DFT results

Y2VN2O2 (P-6m2), at 2.5 GPa by optB88-vdW => mean density of states in a window of roughly ±0.2 eV centred on E_F 0.446 states/eV per atom, spin polarisation near the Fermi level 83.67 %, largest atomic spin magnetic moment 0.780 μB
Li5 Ni1 O8 Si2 (#5) by PBE+U => volume per atom 11 Å³/atom
Ag2 K1 P1 S4 (#121), at 4 gigapascals by DFT-PBEsol => volume per atom 20 Å³/atom; vs lab value: Ag2 K1 P1 S4 (I-42m) at ambient pressure: volume = 22.56 Å³/atom (diffraction)
ordered Hf0.5Zr0.5Se2 (#11) by HSE06@PBE => theoretical band gap 1.5 eV